Within r2SCAN + spin-orbit coupling, holes in ZnAl2Te4 (I-4) is found to have a Seebeck coefficient (1e+18 cm⁻³ doping, 900 K) of 668 μV/K, a Seebeck coefficient (1e+19 cm⁻³ doping, 900 K) of 470 μV/K, a Seebeck coefficient (1e+20 cm⁻³ doping, 900 K) of 278 μV/K and a Seebeck coefficient (1e+21 cm⁻³ doping, 900 K) of 116 μV/K. Within r²SCAN, ordered Ba₀.₂₅Sr₀.₇₅TiO₃ (P4/mmm) is found to have a directionally averaged high-frequency permittivity of 5.74. Within r2SCAN + spin-orbit coupling, p-type conduction in aluminum thiophosphate (P222) is found to have a Seebeck coefficient (1e+18 cm⁻³ doping, 900 K) of 712 μV/K, a Seebeck coefficient (1e+19 cm⁻³ doping, 900 K) of 514 μV/K, a Seebeck coefficient (1e+20 cm⁻³ doping, 900 K) of 317 μV/K and a Seebeck coefficient (1e+21 cm⁻³ doping, 900 K) of 131 μV/K. Sr₅NbN₅ (Pbcm) (300 K) was studied in r²SCAN, where its frequency at 50% cumulative lattice thermal conductivity for 100 nm grains equals 57 cm⁻¹ and its frequency at 90% cumulative lattice thermal conductivity for 100 nm grains equals 158 cm⁻¹. Within r²SCAN, La₄Al₆O₁₅ (C2/c) (remark: without LO-TO splitting) is found to have an ω_max(Γ) of 900 cm⁻¹. Within HSE06 + spin-orbit coupling, electron transport in ordered GeTe₀.₂Se₀.₈ (C2/m) is found to have a max. power factor/τ (T = 300 K) of 31 ×10¹⁰ W/(m K² s), a max. power factor/τ (T = 600 K) of 100 ×10¹⁰ W/(m K² s) and a max. power factor/τ (T = 900 K) of 180 ×10¹⁰ W/(m K² s). SrNi(SO4)2 (R-3) was studied in r2SCAN+U, where its rms displacement of O along c at 298 K equals 0.104 Å and its 298 K rms displacement ⟨u_⊥c²⟩^(1/2) of oxygen atoms equals 0.092 Å. Within HSE06 + spin-orbit coupling, p-type conduction in BaAu₂(SO₄)₄ (C2/m) (remark: The holes are so heavy that they may hop rather than move in bands, which the calculation assumes) is found to have a Seebeck coefficient (1e+18 cm⁻³ doping, 900 K) of 796 μV/K, a Seebeck coefficient (1e+19 cm⁻³ doping, 900 K) of 598 μV/K, a Seebeck coefficient (1e+20 cm⁻³ doping, 900 K) of 399 μV/K and a Seebeck coefficient (1e+21 cm⁻³ doping, 900 K) of 195 μV/K. Experimentally, Ca2Ga2SiO6(OH)2 (I-4) has a volume of 11.89 Å³/atom (diffraction). Ca₂Ga₂SiO₆(OH)₂ (I4̄2m) was studied in r²SCAN, where its average volume per atom equals 11.9 Å³/atom. Within r²SCAN, CaZnGa3 (I-4m2) is found to have a ħω_p of 5.2 eV, an rms Fermi velocity of 0.99 ×10⁶ m/s, a spin-summed density of states at the Fermi energy of 0.20 per eV per atom, an electron-phonon coupling parameter λ_ep of 0.33, an electron–phonon transport coupling constant λ_tr of 0.32 and a λ_tr-weighted median phonon energy of 14 meV. When Ba3GeS5 (Pnma) is measured, the band gap is 3.0 eV (orthorhombic, single crystal). Ba₃GeS₅ (Pnma) was studied in r2SCAN+rVV10, where its computed E_g (direct) equals 2.60 eV. Electron transport in Li₆MoN₄ (P4₂/nmc) was studied in r2SCAN + spin-orbit coupling, where its Seebeck coefficient (1e+18 cm⁻³ doping, 300 K) equals -641 μV/K, its Seebeck coefficient (1e+19 cm⁻³ doping, 300 K) equals -443 μV/K, its Seebeck coefficient (1e+20 cm⁻³ doping, 300 K) equals -250 μV/K and its Seebeck coefficient (1e+21 cm⁻³ doping, 300 K) equals -89 μV/K. Within r²SCAN, Sr₂MnHfS₅ (Cmc2₁) is found to have a spontaneous electric polarisation (P_s) of 30.9 μC/cm2, a switching energy barrier ΔE (upper limit) of 42.0 meV atom⁻¹, an upper limit on the depth of the polar energy well of 42.0 meV atom⁻¹, an upper limit of the intrinsic coercive field of 46.5 MV/cm and a total-energy difference E(nonpolar reference) − E(polar) of 42.0 meV atom⁻¹. Within HSE06 + spin-orbit coupling, electrons in Mg3Nb6O11 (P-3m1) is found to have a Seebeck coefficient (1e+18 cm⁻³ doping, 300 K) of -620 μV/K, a Seebeck coefficient (1e+19 cm⁻³ doping, 300 K) of -422 μV/K, a Seebeck coefficient (1e+20 cm⁻³ doping, 300 K) of -232 μV/K and a Seebeck coefficient (1e+21 cm⁻³ doping, 300 K) of -73 μV/K. Within HSE06 + spin-orbit coupling, electron transport in Mg₆Ge₂Si (Immm) is found to have a Seebeck coefficient (1e+18 cm⁻³ doping, 600 K) of -366 μV/K, a Seebeck coefficient (1e+19 cm⁻³ doping, 600 K) of -325 μV/K, a Seebeck coefficient (1e+20 cm⁻³ doping, 600 K) of -157 μV/K and a Seebeck coefficient (1e+21 cm⁻³ doping, 600 K) of -64 μV/K. Within HSE06 + spin-orbit coupling, Cu2MgSnS4 (I-42m) is found to have an electrical conductivity per relaxation time σ/τ of the undoped material at 900 K of 0.00078 ×10¹⁸ per Ω m s.